Simulation summary

| crystal | symmetry | system | theory | remark | theoretical band gap Eg [eV] | experimental value |
|---|---|---|---|---|---|---|
| antifluorite Li2Se | Fm-3m | - | HSE06@PBE | - | 3.79 | - |
| (11-20) cesium oxide surface | #166 | 8.5 Å film | PBE | - | 0.62 | Cs2O (R-3m): band gap = 2.0 eV (n-type) |
| MoGeSi | I4mm | (110) surface, 9.3 Å film | PBE | - | 0.00 | - |
| (1 0 0) Hg2CdMg2S5 surface | #119 | 6.1 Å film | HSEsol | doubtful: the cells may differ in a second way, such as a distortion that only some of them made, so their differences needn't come from the stated change | 2.44 | - |
| (11-20) ordered SnS0.5Te0.5 surface | #166 | 8.5 Å film | HSE06 | - | 1.08 | - |
| Na2BiSbO6 | R3 | - | mBJ | - | 3.05 | - |
| Zn3Cd2S3Se2 | Cm | - | r2SCAN | - | 1.76 | - |
| (11-20) ordered Cd0.5Zn0.5Se surface | #156 | 12.4 Å film | HSE06@PBE | - | 2.27 | bulk Cd0.5Zn0.5Se (alloy, F-43m): band gap = 2.1 eV (experimental value quoted from Adachi's 2009 compilation) |
| Hf3SSe5 | R3 | - | optB88-vdW | - | 0.67 | - |
| W2Ta2O11 | #166 | - | LDA | - | 2.73 | - |
| GeSi2 | #156 | - | r2SCAN | - | 0.74 | - |
| Ga3PAs2 | P63mc | (10-10) surface, 3.4 Å film | HSE06@PBE | - | 2.63 | - |